First-principles data

Task: estimate the r²SCAN result for a (100)-oriented surface of Ga3IrLa (space group I4mm) (6.4 Å thin film) (remark: doubtful).
Answer: density of electronic states g(E) within roughly 0.2 eV on either side of the Fermi level 0.646 states/eV per atom

Q: What does optB88-vdW give for GaSb2Ti3Zr3 (space group P-62m)?
A: The density of electronic states g(E) within roughly 0.4 eV on either side of the Fermi level is 0.628 states/eV per atom.

Q: What does PET-OMat-S (machine-learned potential) give for Sc substituting for Hf in Ba2LaHfO6 (space group C2/m) (1 in 4)?
A: The ΔE_sub is 3.19 eV.

Q: What does r2SCAN-L give for the v_Si[0] defect (next to 5 Si, 2 Ti, 2 W and 1 Zr) in Si8TiW2Zr (space group C222) (24-atom cell, μi = μi(pure element)) (remark: doubtful: it includes the strain energy of another functional's geometry)?
A: The defect formation energy is 1.21 eV.

Q: What does MACE-MPA-0+D3(BJ) (machine-learned potential) give for Ga2PSb (space group Cm)?
A: The E_form is -0.23 eV atom⁻¹.

Q: What does GGA-PBEsol give for a (001)-oriented surface of Mg3MoN3 (space group Cmcm) (4.4 Å thin film) (remark: doubtful: the gap is so narrow that the bands may be crossed or inverted)?
A: The calculated band gap Eg is 0.09 eV.

Q: What does HSE give for the v_Ag[0] defect in Ag3Te (space group Pm-3m) (32-site supercell, μ_Ag at the Ag-rich limit) (remark: doubtful: it includes the strain energy of another functional's geometry)?
A: The defect formation energy is 0.10 eV.

Task: estimate the HSE result for the S_O defect (4-fold site) in O4Ti3 (space group I4/mmm) (1 out of 20) (remark: doubtful: the cells may differ in a second way, such as a distortion that only some of them made, so their differences needn't come from the stated change).
Answer: density of electronic states g(E) within roughly 0.4 eV on either side of the Fermi level 0.210 states/eV per atom

Q: What does LDA give for a (100)-oriented surface of Ni2ScZr2 (space group P4/mbm) (10.9 Å thin film)?
A: The density of electronic states g(E) within roughly 0.2 eV on either side of the Fermi level is 0.947 states/eV per atom.

Q: What does r²SCAN give for a neutral Mg vacancy (next to 8 Au and 6 Mg) in Mg5Au6Ga (space group C2/m) (24-atom cell) (remark: doubtful)?
A: The density of electronic states g(E) within roughly 0.4 eV on either side of the Fermi level is 0.299 states/eV per atom.

Q: What does HSEsol give for C2In3La9 (space group P-3m1)?
A: The density of electronic states g(E) within roughly 0.4 eV on either side of the Fermi level is 0.604 states/eV per atom.

Task: estimate the HSE result for the v_S[0] defect (site 4 of 4) in Cd5HgS4Se2 (space group P3m1) (36-atom cell, μi = μi(pure element)) (remark: doubtful: it includes the strain energy of another functional's geometry).
Answer: defect formation energy 3.11 eV

Task: estimate the PET-OMat-S (machine-learned potential) result for the v_Te[0] defect in Cs2Mn3Te4 (space group Ibam) (36-atom cell, μi = μi(pure element)) (remark: not the ground state).
Answer: defect formation energy 2.87 eV

Q: What does r²SCAN give for Cd substituting for In in MnRh2In (space group P4/mmm) (under -1% of biaxial strain in the (001) plane, 1 in 8)?
A: The density of electronic states g(E) within roughly 0.4 eV on either side of the Fermi level is 0.616 states/eV per atom, the spin polarization P close to the Fermi level is 55.32 %, the total spin moment per cell is 36.55 μB and the largest on-site spin moment is 3.983 μB.

Task: estimate the PET-OMAD-S (machine-learned potential) result for the v_Nb[0] defect (site 2 of 5) in MoNb14Rh (space group P4/mmm) (32-atom cell, μi = μi(pure element)).
Answer: defect formation energy 2.18 eV

Task: estimate the GGA-PBEsol result for a (001)-oriented surface of CZnZr2 (space group Cmcm) (4.5 Å thin film).
Answer: surface energy γ 1.76 J m-2

Task: estimate the GGA-PBEsol result for CaPt3Si (space group I4mm).
Answer: E_form -0.93 eV atom⁻¹

Task: estimate the r2SCAN+rVV10 result for Co2Ge2PdPt (space group P4mm).
Answer: density of electronic states g(E) within roughly 0.4 eV on either side of the Fermi level 0.601 states/eV per atom, spin polarization P close to the Fermi level -68.81 % and largest on-site spin moment 1.093 μB

Q: What does optB88-vdW give for Cl substituting for S (site 3 of 7) in TaW3S7Te (space group P1) (1 in 14) (remark: doubtful: it includes the strain energy of another functional's geometry)?
A: The ΔE_sub is -0.17 eV.

Q: What does r²SCAN give for a (101)-oriented surface of Cs2I4Te (space group I4/mmm) (19.3 Å thin film)?
A: The ionization energy is 5.13 eV.

Task: estimate the HSE result for a (010)-oriented surface of Rh2Ti (space group Pnma) (8.2 Å thin film).
Answer: vacuum work function 4.25 eV

Task: estimate the GGA-PBEsol result for PrSF (space group P4/nmm).
Answer: cell volume per atom 17.3 Å³/atom
Experimentally, it has a volume of 18.06 Å³/atom (diffraction).

Task: estimate the PBEsol+DMFT result for a neutral B vacancy (site 2 of 2) in LaFe3B4O12 (space group R32) (40-atom cell) (remark: not the ground state).
Answer: highest long-lived on-site d-electron moment in the paramagnetic (PM) phase 4.722 μB and largest instantaneous d-shell moment m_inst 4.747 μB

Q: What does r²SCAN give for the v_Nb[0] defect (next to 3 Nb and 5 Ta) in Nb5Ta6 (space group C2/m) (simulation box of 33 atoms)?
A: The density of electronic states g(E) within roughly 0.4 eV on either side of the Fermi level is 1.257 states/eV per atom.

Task: estimate the HSE03 result for a (10-11)-oriented surface of Mo2Ti (space group P-3m1) (8.9 Å thin film) (remark: doubtful: it includes the strain energy of another functional's geometry).
Answer: surface energy γ 2.81 J m-2

Q: What does GGA-PBEsol give for Te substituting for As (site 1 of 5) in In7AlAs5Sb3 (space group Pm) (1 in 10) (remark: doubtful: it includes the strain energy of another functional's geometry)?
A: The ΔE_sub is 0.25 eV.

Q: What does r²SCAN give for the v_Ni[0] defect in FHNiO (space group R3m) (simulation box of 28 atoms)?
A: The total spin moment per cell is 14 μB and the largest on-site spin moment is 1.841 μB.

Q: What does LDA give for Cu3P2Y (space group P-3m1)?
A: The density of electronic states g(E) within roughly 0.2 eV on either side of the Fermi level is 0.086 states/eV per atom.

Task: estimate the r2SCAN+rVV10 result for the Pd_Si defect in S2Si (space group P21/c) (1 out of 12) (remark: doubtful: it includes the strain energy of another functional's geometry).
Answer: ΔE_sub 3.39 eV

Task: estimate the HSE result for Ge4Si5Sn3 (space group P1).
Answer: density of electronic states g(E) within roughly 0.4 eV on either side of the Fermi level 0.038 states/eV per atom

Q: What does r²SCAN give for a (100)-oriented surface of Al3CuPt4 (space group Fmmm) (9.9 Å thin film)?
A: The surface energy γ is 1.82 J m-2.

Task: estimate the LAK result for the v_Ge[0] defect in CdGeLi2 (space group Fm-3m) (32-atom cell, μi = μi(pure element)) (remark: doubtful: it includes the strain energy of another functional's geometry).
Answer: defect formation energy 0.57 eV